{"compound": "Ir3ScB2", "space_group": "P6/mmm, no. 191", "method": "r²SCAN", "calculated VBM–CBM gap [eV]": 0.0}
{"compound": "SrCuP", "space_group": "P-6m2", "method": "rMS-RPBEl", "density of electronic states g(E) within roughly 0.4 eV on either side of the Fermi level [states/eV per atom]": 0.234}
{"compound": "Pd2Si", "space_group": "Fm-3m, no. 225", "method": "PET-OMat-S (machine-learned potential)", "cell volume per atom [A^3/atom]": 16, "expt.": "Pd2Si (P-62m): volume = 13.94 Å³/atom (diffraction)"}
{"compound": "Al2YLaO6", "space_group": "P4/mmm, no. 123", "system": "1 + 1 superlattice", "method": "evGW0@r²SCAN", "remark": "doubtful: the result may have an error that comes from the set-up or the analysis", "onset energy of strong light absorption (abs. coeff. 10/μm) [eV]": 6.570, "refractive index at 193 nm": 2.617, "k (193 nm)": 0.066}
{"compound": "NbVCr4", "space_group": "F-43m", "system": "1 + 1 superlattice", "method": "AM05", "density of electronic states g(E) within roughly 0.4 eV on either side of the Fermi level [states/eV per atom]": 1.211}
{"compound": "La2TeSO2", "space_group": "C2/m, no. 12", "system": "4 + 4 superlattice", "method": "r²SCAN", "average S nearest-neighbor distance [Å]": 2.282, "average Te nearest-neighbor distance [Å]": 2.589}
{"compound": "VCrB2", "space_group": "Amm2", "system": "3 + 3 superlattice", "method": "r²SCAN", "density of electronic states g(E) within roughly 0.4 eV on either side of the Fermi level [states/eV per atom]": 0.499}
{"compound": "SrSiO3", "space_group": "Pm-3m, no. 221", "method": "PBEsol", "onset energy of strong light absorption (abs. coeff. 10/μm) [eV]": 6.623, "reflectivity at 589 nm [%]": 11.83, "refractive index at 589 nm": 2.048, "k (589 nm)": 0.000, "refractive index at 193 nm": 2.399, "k (193 nm)": 0.124, "expt.": "SrSiO3 (monoclinic): refractive index = 1.637 (at 589 nm, larger of two listed indices)"}